Simulation summary

Compound  Symmetry  experimental value  Method  Average volume per atom [A^3/atom]
orthorhombic nickel monosilicide  Pnma, no. 62  volume = 12.15 Å³/atom (diffraction)  vdW-DF2  13
AgAu3GeSb3  Pm-3m, no. 221  -  DFT (PBEsol)  22